DFT results

According to HSE06, cubic BiTlF$_{6}$ (No. 225) has a V/N of 22 Å³ per atom.
According to HSE06, monoclinic Ag$_{2}$SiS$_{3}$ (No. 14) (+3% equibiaxial strain in (001), other strain components zero) has a theoretical energy band gap of 2.6 eV.
At the MACE-MPA-0 (machine-learned potential) level, cubic K$_{2}$NbRuO$_{6}$ (No. 225) shows a lowest Γ-point phonon frequency excluding acoustic modes (imaginary reported as negative) of 151.6 1/cm.
At the PBEsol level, orthorhombic RuCoNi$_{2}$ (No. 44) (uniaxial ε_[001] = +1.5%, ε$_{⊥}$ = 0) shows a density of electronic states g(E) within roughly 0.2 eV on either side of the Fermi level of 1.462 states/eV per atom, an average Fermi velocity of 2.217 10⁵ m/s, a spin polarisation near the Fermi level of -14.76 %, a largest atomic spin magnetic moment of 1.573 Bohr magnetons, an energy difference ΔE with respect to the unstrained lattice of 2.559 meV/atom and a stress along the uniaxial loading direction (positive for tension) of 5.547 GPa.
At the PBEsol level, orthorhombic Pb$_{2}$SnS$_{3}$ (No. 71) (initially of Imm2 symmetry) shows a Voigt–Reuss–Hill shear modulus of 33.09 GPa, an aggregate Young's modulus Y (VRH) of 83.95 GPa, a ΔE (vs. Immm phase) of 0.00 meV/atom, a ν (Hill average) of 0.269, an isotropic aggregate V$_{P}$ of 3.873 km s⁻¹ and a speed of sound (shear waves, polycrystal) of 2.179 km s⁻¹.
At the rev-vdW-DF2 level, HfTiSnS6 (R-3) shows a theoretical E$_{g}$ (direct) of 0.658 eV.
According to HSE06+D3(BJ), SbO2IF8 (P21/c) (at 8 GPa) has a V/N of 11 Å³ per atom. Experimentally, SbO2IF8 (P21/c) at ambient pressure has a volume of 14.60 Å³/atom (diffraction).
According to r2SCAN, hexagonal chromous sulfide (No. 194) (+2.4% equibiaxial strain in (0001), other strain components zero) has a density of electronic states g(E) within roughly 0.2 eV on either side of the Fermi level of 1.069 states/eV per atom, an average Fermi velocity of 2.481 10⁵ m/s, a largest atomic spin magnetic moment of 3.344 Bohr magnetons, an orbital magnetic moment of the most magnetic element of -0.021 Bohr magnetons, an energy difference ΔE with respect to the unstrained lattice of 9.399 meV/atom and an average in-plane stress (σ$_{xx}$ + σ$_{yy}$)/2 (tensile > 0) of 3.766 GPa. As measured, unstrained CrS (C2/c) has an ordered moment of 3.4 μB (for Cr, 77 K).
According to LAK, monoclinic Ba$_{2}$CaMoO$_{6}$ (No. 12) has a theoretical E$_{g}$ (direct) of 2.781 eV.
According to HSE06, orthorhombic InGaAsSb (No. 47) has a density of electronic states g(E) within roughly 0.2 eV on either side of the Fermi level of 0.410 states/eV per atom and an average Fermi velocity of 8.762 10⁵ m/s.
At the PBEsol level, orthorhombic La$_{3}$FeO$_{6}$ (No. 36) (nonmagnetic calculation) shows a ΔE relative to the FM-initialized calculation of 1877 meV per Fe atom.
According to r2SCAN, tetragonal CrCo$_{5}$Cu$_{2}$ (No. 139) (remark: doubtful) has a formation energy from the elements of 0.2 eV atom⁻¹.
According to HISS, monoclinic AuAl (No. 11) has a theoretical energy band gap of 0.0 eV. Measurements on it find a band gap of 0 eV (monoclinic B31, metallic, no gap).
At the HSE06 level, AuAgS4 (P2/c) (+1% biaxial strain in the (001) plane) shows a theoretical energy band gap of 1.2 eV.
According to PET-OMat-S (machine-learned potential), Pd2CuSn (P4/mmm) has an elastic tensor component C$_{44}$ of 58.01 GPa, a ν (Hill average) of 0.348, an isotropic aggregate V$_{P}$ of 4.330 km s⁻¹, a speed of sound (shear waves, polycrystal) of 2.092 km s⁻¹ and a θ$_{D}$ from the mean sound velocity of 279.1 K.
At the PBEsol level, IrNiCu2 (C2/m) (+1% biaxial strain in the (100) plane) shows a density of electronic states g(E) within roughly 0.2 eV on either side of the Fermi level of 1.049 states/eV per atom, an average Fermi velocity of 2.696 10⁵ m/s, an energy difference ΔE with respect to the unstrained lattice of 3.582 meV/atom and an average in-plane stress (σ$_{xx}$ + σ$_{yy}$)/2 (tensile > 0) of 4.528 GPa.
According to r2SCAN, rhombohedral NaHoO$_{2}$ (No. 166) has a theoretical energy band gap of 2.4 eV.
According to HSE06, orthorhombic BeSiN2 (Pna21) (-1% biaxial strain in the (010) plane) has a m$_{e}$* of 0.45 m_e.
According to HSE06+D3, orthorhombic sulfurous anhydride (No. 41) (uniaxial ε_[010] = +2%, ε$_{⊥}$ = 0) has a theoretical energy band gap of 4.6 eV.
According to v2-sregTM, Nb2Si (I4/mcm) has a density of electronic states g(E) within roughly 0.2 eV on either side of the Fermi level of 0.677 states/eV per atom.
According to r2SCAN, rhombohedral ScIn$_{3}$S$_{6}$ (No. 148) (biaxial ε$_{∥}$ = -1%, (10$\bar{1}$0) plane) has an energy difference ΔE with respect to the unstrained lattice of 1.758 meV/atom and an average in-plane stress (σ$_{xx}$ + σ$_{yy}$)/2 (tensile > 0) of -1.230 GPa.
At the PET-OMAD-S (machine-learned potential) level, trigonal Sr$_{3}$Ag$_{2}$Zn$_{2}$Sb$_{4}$ (No. 164) shows an elastic tensor component C$_{44}$ of 19.81 GPa, a ν (Hill average) of 0.275, an isotropic aggregate V$_{P}$ of 3.595 km s⁻¹, a speed of sound (shear waves, polycrystal) of 2.004 km s⁻¹ and a θ$_{D}$ from the mean sound velocity of 221.1 K.
At the WC level, CdZn3S3Se (P3m1) shows a directional harmonic mean hole mass ⟨1/m$_{h}$*⟩⁻¹ of 0.380 m_e, a Voigt–Reuss–Hill shear modulus of 22.81 GPa, an aggregate Young's modulus Y (VRH) of 61.53 GPa, an elastic tensor component C$_{11}$ of 101.7 GPa and an elastic tensor component C$_{12}$ of 52.86 GPa.
According to PBEsol, Mn6N (P-31m) has a V/N of 10 Å³ per atom.
At the r2SCAN+D3(BJ)-ATM level, triclinic C$_{8}$H$_{20}$Cu$_{2}$I$_{2}$N$_{4}$S$_{4}$ (No. 2) (+1.5% equibiaxial strain in (010), other strain components zero) shows a theoretical E$_{g}$ (direct) of 2.227 eV.
According to PBEsol, monoclinic CuSb (No. 11) (external pressure of 2 GPa) has a density of electronic states g(E) within roughly 0.2 eV on either side of the Fermi level of 0.397 states/eV per atom and an average Fermi velocity of 9.821 10⁵ m/s.
According to rev-vdW-DF2, hexagonal silicon(IV) selenide (No. 194) has a theoretical energy band gap of 0.0 eV. In experiments on SiSe2 (phase not stated), the band gap is 2.4 eV.
According to PET-OMat-S (machine-learned potential), tetragonal Ni$_{4}$Al (No. 87) has a V/N of 11 Å³ per atom.
At the vdW-DF-cx level, tetragonal lithium gallium ditelluride (No. 140) shows a lowest Γ-point phonon frequency excluding acoustic modes (imaginary reported as negative) of -79.00 1/cm.
According to r2SCAN, rhombohedral W$_{2}$CoAl$_{3}$ (No. 166) (biaxial ε$_{∥}$ = +1.5%, (0001) plane) has a theoretical energy band gap of 0.0 eV.
According to PET-MAD-S 1.6 (machine-learned potential), tetragonal Cd$_{2}$SnS$_{2}$Te (No. 139) has a V/N of 25 Å³ per atom.
At the PET-OMat-S (machine-learned potential) level, monoclinic C$_{3}$Si$_{7}$ (No. 8) (+2.4% equibiaxial strain in (001), other strain components zero) shows an energy difference ΔE with respect to the unstrained lattice of 14.73 meV/atom and an average in-plane stress (σ$_{xx}$ + σ$_{yy}$)/2 (tensile > 0) of 6.910 GPa.